Computed values

When SnHgK₂Se₄ (I4̄2m) is calculated with hybrid DFT (HSE06), the computed band gap is 2.4 eV. In experiments on SnHgK2Se4 (tetragonal), the band gap is 2.01 eV.

We ran DFT (PBEsol) on Cs₂SeI₄ (I4/mmm) and found that its shear modulus (Hill average) is 4.65 GPa, its Young's modulus (Hill average) is 11.63 GPa, its elastic constant C11 is 12.83 GPa, its elastic constant C12 is 4.17 GPa and its elastic constant C13 is 5.62 GPa.

We ran rVV10 on Pt4S3Se5 (P3m1) (+3% biaxial strain in the (0001) plane, other dimensions held) and found that its lowest optical phonon at the zone centre (negative if imaginary) is 20.47 cm⁻¹.

When TiHf₃P₄ (P3m1) (at 5 GPa) is calculated with DFT (r2SCAN), the lowest optical phonon at the zone centre (negative if imaginary) is 92.44 cm⁻¹.

We ran hybrid DFT (HSE06) on SrCu2Sn2 (C2/m) (remark: without LO-TO splitting) and found that its highest zone-center phonon is 200 cm-1.

When In₂C (P6₃/mmc) is calculated with DFT (PBEsol), the formation energy is 0.8 eV/atom.

When ZrMnAu₂Se₄ (Fmm2) is calculated with HISS, the volume is 27 Å³/atom.

We ran AM05 on Ru₂SrSiP (I4mm) and found that its formation energy is -0.8 eV/atom.

When Sn₂Zr₃S₅Se₅ (P3m1) is calculated with rVV10, the shear modulus (Hill average) is 20.79 GPa, the Young's modulus (Hill average) is 52.33 GPa, the elastic constant C11 is 112.4 GPa, the elastic constant C12 is 27.94 GPa and the elastic constant C13 is 12.82 GPa.

We ran revTPSS on TaCu3Al2 (P4/mmm) and found that its density of states within about 0.2 eV of the Fermi level is 0.303 states/eV per atom.

We ran vdW-DF2 on SnSrTeO₆ (P312) and found that its volume is 16 Å³/atom.

We ran DFT (PBEsol) on HgPdTl₂Cl₆ (C2/m) (+1.5% shear strain between [001] and [010]) and found that its energy relative to the unstrained cell is 0.146 meV/atom and its shear stress is 0.112 GPa.

When Sn₂Cs₂Br₃Cl₂I (Amm2) is calculated with DFT (LDA), the formation energy is -1.5 eV/atom.

When NiFe₂Mn (R3̄m) is calculated with DFT (r2SCAN), the volume is 12 Å³/atom.

We ran DFT (r2SCAN) on Al₅InPAs₅ (Pmm2) (at 4 GPa) and found that its lowest optical phonon at the zone centre (negative if imaginary) is 53.77 cm⁻¹, its mean lattice thermal conductivity at 300 K is 32.05 W/(m K) and its mean lattice thermal conductivity at 300 K with a single isotope of each element is 32.08 W/(m K).

We ran PBE0 on stannite-type HgCu₂GeS₄ (-1.5% uniaxial strain along [110]) and found that its computed smallest direct gap is 1.913 eV, its energy relative to the unstrained cell is 1.286 meV/atom and its uniaxial stress, positive in tension is -1.358 GPa. Measurements on unstrained HgCu2GeS4 (high-temperature orthorhombic, Pmn21) find a band gap of 1.6 eV.

We ran hybrid DFT (HSE06) on YAlSi2O7 (C2) and found that its computed band gap is 6.7 eV.

We ran hybrid DFT (HSE06) on A15 AuNb₃ (-1.5% biaxial strain in the (111) plane) (remark: without LO-TO splitting) and found that its highest zone-center phonon is 221 cm-1.

We ran TASK on HgCu₂GeS₂Se₂ (C2) and found that its hole mass (harmonic mean over directions) is 0.234 m_e.

We ran DFT (PBEsol) on SnInSb (P6₃mc) (-2.4% uniaxial strain along [0001]) and found that its energy relative to the unstrained cell is 1.624 meV/atom and its uniaxial stress, positive in tension is -0.807 GPa.

When AuKCsAs (Ama2) is calculated with r2SCAN+SOC, the formation energy is -0.6 eV/atom.

When HfSnO (P3m1) is calculated with DFT (r2SCAN), the density is 8.200 g/cm³, the mean distance to the nearest neighbour is 2.426 Å, the lattice constant a is 3.341 Å, the lattice constant c is 6.562 Å and the mean distance from the Sn site to its 3 nearest neighbours is 3.148 Å.

We ran DFT (PBEsol) on CuAu₅ (Pmmm) and found that its volume is 16 Å³/atom.

We ran PBEsol+DMFT on Pt₅PdCo₂ (I4/mmm) (+2.4% uniaxial strain along [001], other dimensions held) and found that its largest lasting moment of a d shell in the paramagnet is 1.794 μB, its largest instantaneous moment of a d shell is 1.991 μB and its mass enhancement of the quasiparticles is 4.164.

When GaCu₂Ca₃ (P4/mmm) is calculated with DFT (r2SCAN), the lowest optical phonon at the zone centre (negative if imaginary) is 76.40 cm⁻¹.

We ran hybrid DFT (HSE06) on Ga₂InAg₃O₆ (C2/m) and found that its density is 7.235 g/cm³, its mean distance to the nearest neighbour is 2.042 Å, its lattice constant a is 5.356 Å, its lattice constant b is 9.281 Å, its lattice constant c is 6.473 Å and its β of the conventional cell is 106.0 °.

When Ta4Ti2C3 (P3m1) is calculated with HSE12s+SOC, the density of states within about 0.2 eV of the Fermi level is 0.549 states/eV per atom.

We ran DD-r2SCANH on Al₂In₂P₃As (P4̄m2) (-1.5% uniaxial strain along [110]) and found that its computed band gap is 2.1 eV.

When ZrGe (P6₃/mmc) is calculated with DFT (PBEsol), the resistivity times mean free path, ρλ (in the basal plane) is 26.96 10⁻¹⁶ Ω m², the resistivity times mean free path, ρλ (along c) is 20.61 10⁻¹⁶ Ω m² and the energy relative to the Fm-3m structure is 195.9 meV/atom.

We ran MACE-MPA-0 (machine-learned potential) on Zn₂BaO₃ (Immm) and found that its formation energy is -1.9 eV/atom.

We ran DFT (PBEsol) on TlLi₂PO₄ (I4̄2m) (-1.5% uniaxial strain along [100]) and found that its lowest optical phonon at the zone centre (negative if imaginary) is 65.11 cm⁻¹.

When AgCd (R3̄m) is calculated with DFT (LDA), the volume is 18 Å³/atom. As measured, AgCd (Pm-3m) has a volume of 18.46 Å³/atom (diffraction).